Crystal	Space group	experiment	Theory	Volume [Å³ per atom]
HfTe5	Cmcm	volume = 32.95 Å³/atom (diffraction)	rev-vdW-DF2	33.3
ZnSe	P6_222	ZnSe (F-43m): volume = 22.55 Å³/atom (diffraction)	HSE06+D3	19.9
SiS	Cmc2_1	-	r2SCAN+D4	22.3
BaSrHfZrO6	F-43m	-	PBE0	14.4